SnIn₂ZnP₄ (space group I4̄2m, no. 121) by AMSET without the carriers' screening of phonons (r2SCAN's bands fitted to HSE06's, with spin-orbit coupling) -> AMSET-calculated hole mobility μh at 600 K 64 cm2/V·s, (S²σ)_max for hole doping (AMSET, T = 600 K) 44.1 μW/(cm K²), Seebeck coefficient calculated with AMSET at 600 K and a hole concentration of 10¹⁹ cm⁻³ 418 μV/K, ZT_max (p-type, T = 600 K, κph assumed) 1.14, hole mobility μh at 600 K along the second-highest-mobility axis (AMSET) 64 cm2/V·s, inverse hole lifetime due to polar phonons in the impurity-free crystal at 600 K 47.7 per ps
AlB2-type manganese diboride (space group P6/mmm, no. 191), compare: mixture by RPBE -> V0 (RPBE) 7.86 Å³ per atom, ΔEf (RPBE) -0.310 eV atom⁻¹, maximum local magnetic moment (RPBE) 2.37 Bohr magnetons [experiment: volume 7.93 Å³/atom (diffraction), formation enthalpy -94.1 kJ/mol (hexagonal, 298.15 K)]